Simulation summary

Q: What does HSE06+D3(BJ) give for Bi substituting for Ti in TiS3 in P21/m (1 in 8) (remark: doubtful: a hybrid seldom loses a moment, so this one has probably kept a false state from its start)?
A: The calculated widest band gap in the vicinity of the Fermi level is 1.102 eV, the calculated energy of the lowest unoccupied state relative to the highest occupied state is 0.000 eV, the total spin magnetic moment of the cell is 0.000 μ_B and the largest single-site spin moment (m_max) is 0.000 μ_B.
Experimentally, undoped TiS3 (P21/m) has an optical gap of 1.0 eV (rounded literature value).